Computed values

| compound | space group | case | method | remark | highest Γ-point phonon frequency [1/cm] | measured |
|---|---|---|---|---|---|---|
| Nb-Cu compound Nb$_{4}$Cu | Fmmm | - | r²SCAN | without LO-TO splitting | 221 | - |
| Mn-Ga compound MnGa | P2$_{1}$3 | - | PET-OMat-S (machine-learned potential) | without LO-TO splitting | 263 | - |
| Cs2SeF2Cl4 | I4/mmm | +1.5% uniaxial strain along [110] | PBEsol | without LO-TO splitting | 450 | - |
| HgWO4 | I41/a | - | PBEsol | without LO-TO splitting | 876 | HgWO4 (C2/c): highest zone-centre phonon = 924 cm⁻¹ (powder, Raman scattering at ambient pressure) |
| AgTlSe$_{2}$ (silver thallium selenide) | R$\bar{3}$m | under biaxial strain of -1.2% in the (11$\bar{2}$0) plane | PET-MAD-S 1.6 (machine-learned potential) | without LO-TO splitting | 136 | - |
| rutile niobium dioxide | - | pressurized to 2.5 GPa | PET-OMat-S (machine-learned potential) | without LO-TO splitting | 694 | - |
| Ni-Cu-Al compound Ni$_{2}$CuAl | I4/mmm | under biaxial strain of +0.5% in the (001) plane | r²SCAN | without LO-TO splitting | 335 | - |
| PbZnSn$_{2}$Sb$_{4}$ (lead zinc tin antimonide) | I$\bar{4}$ | pressurized to 4.5 GPa | r²SCAN | without LO-TO splitting | 202 | - |
| V-Re compound V$_{3}$Re$_{5}$ | P4/mmm | - | HSE06 | without LO-TO splitting | 365 | - |
| lutetium tantalate (LuTaO$_{4}$) | P2/c | - | HSE03 | without LO-TO splitting | 830 | - |
| Ti-Cr compound TiCr$_{2}$ | Fd$\bar{3}$m | under biaxial strain of -3% in the (001) plane | HSEsol | without LO-TO splitting | 448 | - |
| Cr-Al compound CrAl | Pm$\bar{3}$m | - | AM05 | not the ground state; without LO-TO splitting | 339 | - |
| Ba$_{3}$PdAs$_{4}$ (barium palladium arsenide) | Immm | - | HSE06 | without LO-TO splitting | 233 | - |
| Ca$_{3}$NbSn$_{2}$O$_{9}$ (calcium niobium tin oxide) | P$\bar{3}$m1 | - | MACE-MPA-0 (machine-learned potential) | without LO-TO splitting | 718 | - |
| Ga-Au-Bi compound GaAuBi$_{2}$ | R3m | - | PBEsol | without LO-TO splitting | 167 | - |
| W-Fe compound W$_{3}$Fe$_{5}$ | P4/mmm | pressurized to 3 GPa | r²SCAN | without LO-TO splitting | 316 | - |